We ran SevenNet-l3i5 (machine-learned potential) on NbSiC2 in No. 186 and found that its incompressibility is 200 GPa.
When a 2D sheet of ordered PtSe1.75Te0.25 is calculated with DFT (PBE) (remark: doubtful), the E_vac − E_VBM is 4.9 eV.
When MoSeTe in No. 186 is calculated with DFT-LDA, the calculated lowest direct band-gap energy E_dir is 1.335 eV.
When a neutral vacant Cd site (next to 3 S and 3 Se) in ordered CdSnS0.5Se1.5 in No. 160 (calculated in a cell of 32 atoms) is calculated with DFT-LDA, the avg. 1NN radial relaxation around the defect (+ outward, − inward) is 0.150 Å and the maximum atomic displacement in the host lattice is 0.200 Å.
We ran DFT-LDA on a neutral Te antisite on the Cr site in a sheet of GeCrTe3 (30-atom supercell, referenced to the pure elements) (remark: doubtful: it includes the strain energy of another functional's geometry) and found that its formation enthalpy is 0.8 eV.
We ran DFT (PBE) on the (110) surface of NbC in F-43m (6.8 Å film) (remark: doubtful: it includes the strain energy of another functional's geometry) and found that its surface energy per unit area is 1.9 J/m^2. In the lab, NbC (Fm-3m) shows a mean surface energy of 2.35 J/m².
We ran HSE06 hybrid DFT on a 2D sheet of lanthanum oxyiodide in No. 129 (1L) and found that its calculated lowest direct band-gap energy E_dir is 4.830 eV. In the lab, bulk LaOI (P4/nmm) shows a band gap of 4.82 eV (powder, diffuse reflectance).
We ran r2SCAN meta-GGA on the (100) surface of epsilon-Ag3Sn in Pmmn (7.1 Å film) and found that its work function is 4.5 eV.
We ran DFT (PBE) on the (001) surface plane of MgCuAl2 in No. 63 (film thickness 10.6 Å) (remark: doubtful: it includes the strain energy of another functional's geometry) and found that its surface energy per unit area is 1.4 J/m^2.
When a neutral vacant N site (next to 1 Ge and 2 Si) in ordered Ge0.5Si2.5N4 in No. 82 (calculated in a cell of 28 atoms) is calculated with DFT (PBE), the net spin magnetic moment per cell is 0.999 μ_B and the largest local magnetic moment (spin contribution) is 0.162 μ_B.
When a 2D sheet of ordered In0.5Ga0.5S0.5Se0.5 in No. 160 (3-layer stack) is calculated with PBEsol+D3(BJ) (remark: doubtful), the E_vac − E_VBM is 5.4 eV.
When TaNbO5 in No. 11 is calculated with DFT (PBEsol), the volume is 14 Å³/atom.
We ran DFT (PBEsol) on a N substitutional on S (next to 4 Y) in KY2CuS4 in No. 63 (1 of 16 replaced) and found that its substitution energy is 3.6 eV.
We ran DFT (PBEsol) on the (100) surface plane of PtNi2 in No. 71 (film thickness 5.3 Å) and found that its magnetic moment is 0.7 μ_B/atom.
We ran SevenNet-l3i5 (machine-learned potential) on ordered Ga0.8Al0.2P0.8As0.2 in No. 160 (remark: without LO-TO splitting) and found that its highest-frequency Γ mode without LO–TO splitting is 407 cm^-1.
We ran HSE06@PBE on the (010) surface plane of ordered Zr0.5Hf0.5O2 in No. 59 (film thickness 7.1 Å) and found that its E_vac − E_VBM is 7.1 eV.
When a neutral N self-interstitial in Zr3CN2 in No. 2 (calculated in a cell of 24 atoms) is calculated with r2SCAN meta-GGA, the electronic DOS in a window of about ±0.4 eV centered on the Fermi energy is 0.258 states/eV per atom.
When the (010) surface of Ru2PSb in Pmn21 (19.4 Å film) is calculated with PW91, the work function is 4.4 eV.
We ran DFT (PBE) on a neutral vacant Si site in Ir2ZnSi2 in No. 164 (30-atom supercell, referenced to the pure elements) and found that its formation enthalpy is 1.9 eV.
We ran PET-OMat-S+D3(BJ) (machine-learned potential) on ordered W0.75Mo0.25S1.5Te0.5 in No. 6 and found that its E_form is -0.7 eV per atom.
When a Si substitutional on B in RbNa2BO3 in No. 59 (1 of 4 replaced) is calculated with RPBE, the net spin magnetic moment per cell is 1 μ_B and the largest local magnetic moment (spin contribution) is 0.455 μ_B.
When the (010) surface plane of PbZnS2 in No. 8 (film thickness 7.6 Å) is calculated with PBE0@PBE (remark: doubtful: the cells may differ in a second way, such as a distortion that only some of them made, so their differences needn't come from the stated change), the calculated Eg is 3.6 eV.
When ordered In0.5Ga0.5P0.5As0.5 in No. 156 is calculated with DFT (PBE), the volume is 25 Å³/atom.
When neutral H in an interstitial position in zinc-blende cadmium(II) oxide (O-rich case, periodic cell with 32 atoms) is calculated with revTPSS (remark: doubtful: it includes the strain energy of another functional's geometry), the formation enthalpy is -0.1 eV.
We ran PBE+D3(BJ) on ordered W0.5Mo0.5S1.5Se0.5 in No. 8 and found that its volume is 18 Å³/atom.
When a neutral Sb antisite on the As site (site 2 of 4) in ordered GaAs0.8Sb0.2 in No. 8 (30-atom supercell, referenced to the pure elements) is calculated with PBE+D3(BJ), the formation enthalpy is 0.5 eV.
We ran DFT (PBEsol) on Cs4AgAu3O4 in No. 42 and found that its arithmetic mean of the Voigt and Reuss shear moduli is 9.67 GPa, its isotropic Young's modulus in the Voigt–Reuss–Hill (VRH) scheme is 25.79 GPa, its ω_max(Γ) of the simulation cell is 539.4 cm^-1, its energy relative to the composition-weighted average of CsAuO and CsAgO in their I4/mmm forms is -4.019 meV per atom, its νH is 0.333 and its longitudinal acoustic velocity (polycrystalline average) is 2.375 km s⁻¹.
We ran DFT (PBEsol) on a neutral vacant Si site (site 1 of 2) in ordered Hf0.5Zr0.5SiO4 in No. 119 (36-atom supercell, referenced to the pure elements) and found that its formation enthalpy is 15.3 eV.
When a 2D sheet of ordered TaS0.5Se1.5 in No. 6 (1L) is calculated with PBE+D3(BJ), the electronic DOS in a window of about ±0.2 eV centered on the Fermi energy is 0.722 states/eV per atom.
When a neutral vacant Hf site (next to 4 S, 1 Se and 4 Si) in ordered Hf0.75Zr0.25SiSe0.5S0.5 in No. 8 (48-atom supercell, referenced to the pure elements) is calculated with MACE-MPA-0 (machine-learned potential), the formation enthalpy is 3.8 eV.
We ran DFT (PBEsol) on a neutral vacant Ta site in WC-type tantalum mononitride (Ta-rich case, periodic cell with 36 atoms) and found that its formation enthalpy is 3.8 eV.
We ran PET-OMat-S (machine-learned potential) on the (010) surface plane of Tl2BiSbSe4 in No. 12 (film thickness 8.4 Å) and found that its surface energy per unit area is 0.2 J/m^2.